We ran revPBE on C11b Ti2Pd (+0.75% biaxial strain parallel to (001)) and found that its volume per atom is 17 Å^3/atom. In experiments on unstrained Ti2Pd (I4/mmm), the volume is 16.00 Å³/atom (diffraction).